Calculated properties

[DFT (r2SCAN)] BeScAlSnO₆ in Pna2₁: ΔE_f = -2.84 eV per atom
[DFT (r2SCAN)] MnPt₂Be₂ in Immm: V/N = 12.8 Å^3/atom
[DD-r2SCANH with spin-orbit coupling] Mg₂Sn(CN₂)N₂ in P-3m1: DD-r²SCANH E_g(min. direct) − E_g(fundamental) = 0.02 eV
[r2SCAN+rVV10] rhombohedral BaTiO₃: calculated minimum direct energy gap = 3.07 eV [measured: BaTiO3 (tetragonal, P4mm): smallest direct gap 3.05 eV (single crystal, 298 K, from k^2 extrapolation, optical absorption edge)]
[DFT (r2SCAN)] CaLa3Al6Th4Si6O10 in R3m: calculated bandgap = 0.00 eV
[r2SCAN+DMFT at 600 K with a fixed double counting] MnCu₇ in I4/mmm: relative change in ρ at one-tenth of the assumed scattering rate = 36 %, S²σ (paramagnetic, DMFT, T = 600 K) = 13.1 μW/(cm K²), electronic thermal conductivity κ_e in the paramagnetic state at 600 K from DMFT = 25.1 W m-1 K-1
[DFT (r2SCAN)] La₂Nb₁₂W₃O₃₇ in C2/m: V/N = 13.7 Å^3/atom
[r2SCAN+U] MnAl₂O₄ in P4₁22: ΔE_f = -2.95 eV per atom [measured: MnAl2O4 (Fd-3m): formation enthalpy -2100 kJ/mol (298 K, thermochemical tables)]
[DFT (PBEsol)] HfZrOsPdSb2 in R3m: shear modulus = 65 GPa, modulus of elasticity = 171 GPa
[G0W0 with the Bethe-Salpeter equation (from r2SCAN)] BaSrTi₂O₆ in P4/mmm (remark: estimated for the indirect exciton, with the direct one at 3.44 eV): calculated optical gap E_opt from G_0W_0 plus the Bethe-Salpeter equation = 3.22 eV [measured: Ba0.5Sr0.5TiO3 (alloy, Pm-3m): optical gap 3.05 eV (film, spin-coated at 5500 rpm on Si, annealed at 850 C, Tauc plot from reflectance)]
[DFT (r2SCAN)] W₅Ir₂B₁₄ in Pmmn: ρ = 12.21 g/cm³, formation energy with respect to competing phases = 44 meV atom⁻¹, atomisation energy per atom = 7.01 eV per atom, electronic density of states at the Fermi level N(E_F) = 0.20 per eV per atom
[r2SCAN+U] CuSnF6 in P-1: bulk modulus = 29 GPa
[ensemble Monte Carlo (on r2SCAN's valleys corrected by HSE06)] MgCdInAsSe2 in P3m1, bands: hse06, direction: fastest, kelvin: 300, field: 100, length: 50: maximum electron drift velocity = 2.23 10⁷ cm/s, field required for 90% of maximum electron velocity = 13 kV/cm, field strength at which the electron drift velocity v_d peaks = 18 kV/cm, (v_peak − v_d(2E_peak))/v_peak for electrons = 28 %, v_drift (electrons, F = 100 kV/cm) = 0.82 10⁷ cm/s, average electron energy at 100 kV/cm = 1.228 eV
[DFT (r2SCAN)] Ca₃MgPd₂Ag in Cmcm: direction-averaged CLTE at 300 K (full QHA with r2SCAN) = 17.2 ppm/°C, r²SCAN fraction of the positive part of CTE(300 K) compensated by modes with γ_i < 0 = 0.00 %
[r2SCAN+rVV10] MgIrBi in F-43m: net magnetization = 0.00 μB per atom
[r2SCAN+U] HgNiO2 in R-3m, (01-12) surface: ionization potential (IP) = 5.27 eV